Calculated properties

- BaSe3 (space group Cmcm): r²SCAN r2SCAN band gap before spin-orbit correction 0.34 eV [measured: BaSe3 (P-421m): band gap = 1.6 eV (powder, optical absorption edge)]
- Na3TeF (space group No. 221): r²SCAN r2SCAN band gap before spin-orbit correction 3.02 eV
- Ba3Sc4O9 (space group No. 148): r²SCAN r2SCAN band gap before spin-orbit correction 4.10 eV
- C14H20O5 (space group P21): r²SCAN r2SCAN band gap before spin-orbit correction 4.50 eV
- PbCdOF2 (space group No. 63): r²SCAN r2SCAN band gap before spin-orbit correction 2.41 eV
- Na2BaCeF8 (space group No. 119): r²SCAN r2SCAN band gap before spin-orbit correction 2.99 eV
- InGaSeS (space group P3m1): r²SCAN r2SCAN band gap before spin-orbit correction 0.99 eV
- HgSO4 (space group Pmn21): r²SCAN r2SCAN band gap before spin-orbit correction 1.99 eV [measured: band gap = 4.13 eV (298 K, UV-Vis-NIR transmittance)]
- LaAuS2 (space group No. 58): r²SCAN r2SCAN band gap before spin-orbit correction 1.86 eV
- Ag3Bi3TiSe8 (space group No. 166): r²SCAN r2SCAN band gap before spin-orbit correction 0.43 eV
- C21H14ClNO (space group P-1): r²SCAN r2SCAN band gap before spin-orbit correction 2.76 eV
- MgNb2Rh3Bi3 (space group No. 9): r²SCAN r2SCAN band gap before spin-orbit correction 0.85 eV
- CsMgAs (space group No. 129): r²SCAN r2SCAN band gap before spin-orbit correction 1.51 eV
- K3Rh2Cl9 (space group P63/mmc): r²SCAN r2SCAN band gap before spin-orbit correction 1.62 eV
- Tl2InAt3 (space group No. 71): r²SCAN r2SCAN band gap before spin-orbit correction 1.36 eV
- Fr6PoO6 (space group No. 148): r²SCAN r2SCAN band gap before spin-orbit correction 1.56 eV